Computed values

compound & space group & system & theory & remark & result & experiment \\
\hline
trigonal Ta$_{2}$Nb$_{4}$C$_{3}$ & P-3m1 & -0.75% axial strain in the [1-100] direction & rev-vdW-DF2 & - & atomic volume 14 Å3/atom & - \\
monoclinic Fe$_{3}$CoB$_{4}$ & Pm & +1% axial strain in the [001] direction & PBE & - & atomic volume 8 Å3/atom & - \\
rhombohedral Rb$_{2}$SeCl$_{3}$I$_{3}$ & R3m & - & SevenNet-0 (machine-learned potential) & doubtful: it relaxed to a cell whose proportions differ from the given one's by over 8% & atomic volume 38 Å3/atom & - \\
hexagonal CSiO$_{4}$ & P-6m2 & - & r2SCAN+D3(BJ) & - & calculated electronic band gap 6.2 eV & - \\
ferruccite (NaBF$_{4}$) & - & - & PBEsol & - & a-axis length 6.831 Å; length of lattice vector b 6.167 Å; length of lattice vector c 6.837 Å; volumetric mass density 2.532 g/cm³; average nearest-neighbor distance ⟨d$_{NN}$⟩ 1.559 Å & a = 6.837, b = 6.262, c = 6.792 Å (diffraction, on the paper's own axes), density 2.47 g/cm³ (orthorhombic) \\
orthorhombic SnSiO$_{4}$ & C222$_{1}$ & - & PBE & - & directional harmonic mean hole mass ⟨1/m$_{h}$*⟩⁻¹ 4.059 m0 & - \\
rhombohedral Fe$_{5}$Ni & R-3m & +1.6% isotropic strain within the (11-20) plane & PBE & - & maximum spin magnetic moment on a single atom 2.815 Bohr magnetons; strain energy per atom 1.633 meV atom⁻¹; mean biaxial stress (tension positive) 1.028 GPa & - \\
tetragonal TiHfCN & P4/mmm & +2% (001) biaxial strain, out-of-plane dimension fixed & PBEsol & without LO-TO splitting & highest phonon wavenumber at q = 0 (without LO–TO splitting) 638 cm⁻¹ & - \\
monoclinic ScGa$_{2}$N$_{3}$ & Cm & - & PET-MAD-S 1.6 (machine-learned potential) & without LO-TO splitting & highest phonon wavenumber at q = 0 (without LO–TO splitting) 713 cm⁻¹ & - \\
orthorhombic TaNbO$_{4}$ & Cmmm & - & LDA & doubtful: it includes the strain energy of another functional's geometry & heat of formation -2.9 eV atom⁻¹ & - \\
rhombohedral VCl$_{3}$ & R-3 & - & PBE+D3(BJ) & - & total magnetic moment per atom 0.5 μ_B/atom & - \\
hexagonal CrMoCN & P-6m2 & P = 8 GPa & r2SCAN & - & DOS near E$_{F}$ (about ±0.2 eV) 0.360 states/eV per atom & - \\
Ba3IrMn2O9 & R-3m & - & PBE+U & - & maximum spin magnetic moment on a single atom 3.720 Bohr magnetons & - \\
rhombohedral Ba$_{2}$STe & R-3m & - & GW (G0W0@PBE) & - & calculated minimum direct band gap 3.090 eV & - \\
SnMoS2Se2 & P3m1 & - & LDA & doubtful: it includes the strain energy of another functional's geometry & heat of formation -0.4 eV atom⁻¹ & - \\
Al$_{2}$GaInP$_{4}$ & R3m & - & GFN1-xTB (tight binding) & - & lowest optical phonon frequency at Γ (imaginary shown as negative) 42.94 cm⁻¹ & - \\
hexagonal CoAg & P-6m2 & -3% [11-20] uniaxial strain, lateral dimensions fixed & PW91 & - & DOS near E$_{F}$ (about ±0.2 eV) 0.975 states/eV per atom; Fermi velocity averaged over the Fermi surface 3.437 10⁵ m/s; spin polarization near E$_{F}$ -69.63 %; maximum spin magnetic moment on a single atom 1.815 Bohr magnetons & - \\
Fe2Co3Pt & Cmmm & - & PBEsol & - & d$_{max}$ from Pt to its first coordination shell 2.857 Å & - \\
hexagonal SbVAs2Cl2 & P-6m2 & lattice parameters set to SbVAs2Br2 values & LAK & - & DOS near E$_{F}$ (about ±0.2 eV) 0.298 states/eV per atom; spin polarization near E$_{F}$ 49.21 %; maximum spin magnetic moment on a single atom 0.877 Bohr magnetons & - \\
Cd2TeS & P-4m2 & - & LDA & doubtful: the gap is so narrow that the bands may be inverted & m$_{e}$* 0.03 m0 & - \\
ZrTa3Si4 & Pmm2 & at 4 GPa & PBE & - & DOS near E$_{F}$ (about ±0.2 eV) 0.445 states/eV per atom & - \\
Mg2AgSn2 & I41/amd & - & SevenNet-0 (machine-learned potential) & doubtful: it relaxed to a cell whose proportions differ from the given one's by over 8%; without LO-TO splitting & highest phonon wavenumber at q = 0 (without LO–TO splitting) 205 cm⁻¹ & - \\
2H-AlCuO$_{2}$ & P6$_{3}$/mmc & - & HSE06+D3(BJ)-ATM & - & calculated electronic band gap 3.3 eV & - \\
monoclinic ZrTi$_{3}$O$_{8}$ & Cm & -2% isotropic strain within the (100) plane & revPBE & - & calculated electronic band gap 2.9 eV & - \\
As$_{2}$O$_{3}$ & - & isolated sheet & HSE06 & - & E$_{vac}$ − E$_{VBM}$ 6.9 eV & - \\
Li2BiSbF12 & P-1 & - & PET-MAD-S 1.6 (machine-learned potential) & - & bulk modulus B$_{0}$ 20 GPa & - \\
In6GaAs7 & R3m & -0.5% biaxial strain in the (0001) plane & PET-MAD-S 1.6 (machine-learned potential) & - & atomic volume 27 Å3/atom & - \\
monoclinic TiNbN$_{2}$ & C2/m & -2% isotropic strain within the (001) plane & PBEsol & - & a-axis length 12.97 Å; length of lattice vector b 2.963 Å; length of lattice vector c 6.187 Å; volumetric mass density 7.232 g/cm³; average nearest-neighbor distance ⟨d$_{NN}$⟩ 2.089 Å; minimum first-shell coordination distance d$_{min}$ of Ti 2.057 Å & - \\
orthorhombic TiMoGeSi$_{3}$ & Amm2 & - & MS2 & - & calculated electronic band gap 0.0 eV & - \\
tetragonal PbSnO$_{3}$ & P4mm & - & vdW-DF-cx & - & atomic volume 14 Å3/atom & PbSnO3 (Fd-3m): volume 15.39 Å³/atom (diffraction) \\
trigonal BaSb$_{2}$O$_{6}$ & P-31m & +1.6% (0001) biaxial strain, out-of-plane dimension fixed & PBE & - & calculated electronic band gap 2.7 eV & - \\
ScBSb2 & Amm2 & - & SevenNet-0 (machine-learned potential) & without LO-TO splitting & highest phonon wavenumber at q = 0 (without LO–TO splitting) 592 cm⁻¹ & - \\